- cubic TiNbVW intermetallic [F$\bar{4}$3m], (001) in-plane biaxial strain of +1.5%, no out-of-plane cell relaxation: PBEsol+SOC computed bandgap 0.00 eV
- Mn4InAl [Cmmm]: r2SCAN computed bandgap 0.00 eV
- orthorhombic barium aluminum niobate [Pmmm], constrained to the Pb$_{2}$AlNbO$_{6}$ lattice: M05-2X computed bandgap 4.93 eV
- MgZn3O4 [P-4m2], +1% biaxial strain in the (001) plane: vdW-DF2 computed bandgap 1.18 eV [experiment: Mg0.25Zn0.75O (alloy, wurtzite, P63mc): band gap 3.8 eV (film, 300 K, optical absorption)]
- rubidium potassium fluoride RbK2F3 [Immm]: HSE06 computed bandgap 7.14 eV
- Sr2Ca2Ru4SiGe3 [I4mm], +2.4% biaxial strain in the (001) plane: r2SCAN+SOC computed bandgap 0.00 eV
- trigonal elemental selenium, +1.12% shear deformation between [0001] and [1$\bar{1}$00]: QSGW computed bandgap 1.91 eV [experiment: unstrained Se (P3121): band gap 1.79 eV]
- half-Heusler TaPtGa, +2% [110] uniaxial strain: LDA computed bandgap 0.81 eV